Simulation summary

Task: estimate the DFT-PBEsol result for a (11-20) slab of ordered CdS0.5Se0.5 in No. 156 (thickness t = 4.2 Å).
Answer: specific surface energy 0.30 J/m2

Task: estimate the MS2 result for a (010) slab of In2AlAs2Sb in No. 44 (thickness t = 8.6 Å) (remark: doubtful: it includes the strain energy of another functional's geometry).
Answer: specific surface energy 0.59 J/m2

Q: What does DFT-PBEsol give for the (010) surface of orthorhombic MgSiN2 in Pna21 (9.7 Å film)?
A: The average nearest-neighbor distance is 1.793 Å, the film thickness (nucleus to nucleus) is 8.457 Å and the minimum interatomic distance is 1.644 Å.

Q: What does DFT-PBEsol give for a (11-20) slab of ilmenite sodium antimonate (thickness t = 5.3 Å)?
A: The CBM depth below vacuum is 4.48 eV.

Task: estimate the RPBE result for the (111) surface of diamond cubic Si in Fd-3m (12.6 Å film, hydrogen-capped) (remark: doubtful: it includes the strain energy of another functional's geometry).
Answer: excess energy per unit surface area vs. the bulk and free H2 molecules 0.096 J/m2

Q: What does EAM (force field) give for a (001) slab of HfGa2-type TiAl2 (thickness t = 12.2 Å)?
A: The specific surface energy is 1.09 J/m2.

Q: What does DFT-PBEsol give for Ga2AlAsSb2 in No. 36?
A: The formation energy from the elements is -0.15 eV/atom.

Task: estimate the optB88-vdW result for a neutral Zn vacancy in Sc2ZnSiO6 in P21/c (40-atom cell, from the pure elements) (remark: doubtful: it includes the strain energy of another functional's geometry).
Answer: E_form 5.20 eV

Task: estimate the DFT-PBEsol result for a neutral Sn vacancy in Zr2CSn MAX phase in P63/mmc (32-atom cell).
Answer: DOS within ~0.4 eV of EF 0.455 states/eV per atom

Task: estimate the PET-OMAD-S (machine-learned potential) result for the (010) surface of InSn in C2/m (5.1 Å film) (remark: doubtful).
Answer: specific surface energy 0.46 J/m2

Q: What does PBE+D3(BJ) give for a neutral missing gallium atom (v_Ga) in ordered In0.5Ga0.5S0.5Se0.5 in No. 187 (supercell of 32 atoms)?
A: The average outward movement of the atoms coordinating the defect site is 0.038 Å and the maximum displacement of a host atom from its unrelaxed position is 0.586 Å.

Task: estimate the DFT-PBE result for neutral platinum on the copper site (Pt_Cu) in L11 PtCu in No. 166 (supercell of 32 atoms).
Answer: average outward movement of the atoms coordinating the defect site 0.025 Å and maximum displacement of a host atom from its unrelaxed position 0.051 Å

Task: estimate the PBE+D3(BJ) result for a 2D slab of TaMoS4 in No. 8 (thickness of 2 layers).
Answer: cleavage energy Ecl 0.63 J/m2

Q: What does DFT-r2SCAN give for a neutral missing zirconium atom (v_Zr) in Zr2Ga in No. 140 (24-atom host supercell, Zr-rich regime) (remark: doubtful: it includes the strain energy of another functional's geometry)?
A: The E_form is 3.73 eV.

Q: What does HSE03 give for ordered W1.5Mo0.5S3O in No. 8?
A: The calculated electronic band gap is 1.24 eV.

Q: What does DFT-PBEsol give for a thin (101)-oriented layer of Th2Al (~11 Å thick)?
A: The DOS within ~0.2 eV of EF is 1.281 states/eV per atom.

Q: What does DFT-PBE give for a neutral Al interstitial in NiAl4 in R-3m (35-atom cell)?
A: The maximum displacement of a host atom from its unrelaxed position is 2.447 Å.

Q: What does MACE-MPA-0 (machine-learned potential) give for a neutral missing aluminum atom (v_Al) (4-fold site) in Al2NP in No. 160 (28 atoms per supercell, pure elements as reference)?
A: The E_form is 2.28 eV.

Q: What does PBE+D3(BJ) give for NbMoO4 in No. 1?
A: The cell volume per atom is 11.8 Å³/atom.

Q: What does rigid-ion Morse (force field) give for zirconium dioxide in No. 137 (remark: doubtful)?
A: The cell volume per atom is 11.0 Å³/atom.
When it is measured, the volume is 11.13 Å³/atom (diffraction).

Task: estimate the DFT-PBEsol result for TiTaNb2C4 in No. 99.
Answer: formation energy from the elements -0.74 eV/atom

Q: What does DFT-PBEsol give for a (110) slab of LaPt2Si2 in No. 129 (thickness t = 8.5 Å)?
A: The calculated electronic band gap is 0.00 eV.
In the lab, bulk LaPt2Si2 (P4/nmm) shows a band gap of 0 eV (a metal, no gap).

Q: What does DFT-PBEsol give for willemite-II silicon nitride?
A: The cell volume per atom is 9.6 Å³/atom.
In experiments on Si3N4 (P63/m), the volume is 10.40 Å³/atom (295 K, diffraction).

Q: What does DFT-r2SCAN give for a (110) slab of RuNiCu in No. 107 (thickness t = 9.1 Å)?
A: The calculated electronic band gap is 0.00 eV.

Task: estimate the DFT-PBEsol result for a (0001) slab of Cu3Sn in No. 194 (thickness t = 6.5 Å).
Answer: DOS within ~0.2 eV of EF 0.412 states/eV per atom

Q: What does r2SCAN+SOC give for a (11-20) slab of Li4MgHg2Ge in No. 160 (thickness t = 6.8 Å) (remark: doubtful: it includes the strain energy of another functional's geometry)?
A: The specific surface energy is 0.72 J/m2.

Q: What does DFT-PBEsol give for a neutral missing oxygen atom (v_O) in tin dioxide in No. 154 (27-atom host supercell, Sn-rich regime)?
A: The E_form is 0.12 eV.

Task: estimate the DFT-PBEsol result for the (010) surface of IrPt in Pmmn (11.6 Å film).
Answer: specific surface energy 2.82 J/m2

Q: What does RPBE give for the (010) surface of IrTe2 in C2/m (4.0 Å film)?
A: The calculated electronic band gap is 0.00 eV.
As measured, bulk IrTe2 (C2/m) has a band gap of 0 eV (a metal, no gap).

Task: estimate the DFT-HSE06 result for a (001) slab of aluminium phosphate in No. 4 (thickness t = 4.5 Å).
Answer: calculated minimum direct band gap 7.311 eV

Task: estimate the PW91 result for YGaAl2O6 in No. 155.
Answer: calculated electronic band gap 2.78 eV

Q: What does DFT-HSE06 give for ScSi2NbTe8 in No. 8?
A: The calculated HOMO-LUMO gap is 0.034 eV.